Calculated properties

1. La₂TiN₂Te₂ in I4/mmm, no. 139: PET-OMAD-S (machine-learned potential) formation energy -1.48 eV atom⁻¹
2. scheelite lutetium orthovanadate: GGA-PBEsol computed bandgap energy 2.50 eV; vs expt.: LuVO4 (I41/amd): band gap 3.76 eV (optical absorption)
3. FeCo5Pd in R3m, -2.4% uniaxial strain along [11-20], other dimensions held: GGA-PBEsol net magnetization 1.56 μB/atom
4. RhPt2AlGa in Cmmm, -1.2% biaxial strain in the (100) plane: r²SCAN distance from Al to its farthest first-shell neighbor 2.580 angstrom, εzz (z normal to the (100) plane) 1.389 %
5. CaCoGe in Pnma, no. 62, under an applied pressure of 6 GPa: rMS-RPBEl cell volume per atom 16.6 A^3/atom
6. ZrNbSnS₆ in Cm, no. 8: r2SCAN+D3(BJ) density 4.184 g/cm3, average distance from each atom to its closest neighbor 2.503 angstrom, unit-cell edge length a 13.25 angstrom, unit cell dimension b 3.562 angstrom, cell length c 8.587 angstrom, lattice parameter β (conventional cell) 104.1 °
7. TiSnS₂Se₂ in P3̄m1, no. 164: r2SCAN+D3(BJ) cell volume per atom 22.6 A^3/atom
8. Ti₂WRu₃Si₃ in Amm2, no. 38: GGA-PBEsol cell volume per atom 13.9 A^3/atom
9. RbCr₅S₈ in C2/m, no. 12, +1% (001) biaxial strain: PET-OMat-S (machine-learned potential) strain energy 1.519 meV/atom, mean in-plane stress (negative in compression) 1.253 GPa
10. IrCoNiSi₆ in Imm2, no. 44: r²SCAN formation energy -0.46 eV atom⁻¹
11. Co₂Al₃ in P3̄m1, no. 164: PET-OMat-S (machine-learned potential) cell volume per atom 13.7 A^3/atom
12. Sn₂Cd₆S₇Se in P3m1, no. 156: HSE computed bandgap energy 1.69 eV
13. YSc₄N₅ in R3̄m, no. 166: r²SCAN cell volume per atom 12.1 A^3/atom
14. Sr₂TaNO₃ in Immm, no. 71, under an applied pressure of 8 GPa: GGA-PBEsol (remark: doubtful) effective mass of electrons 0.22 m_0
15. K₂PdSe₂ in Cmc2₁, no. 36, lattice parameters set to K₂PdS₂ values: LDA effective mass of electrons 0.61 m_0
16. CaIr₂In₂ in P2₁/m, no. 11: GGA-PBEsol formation energy -0.21 eV atom⁻¹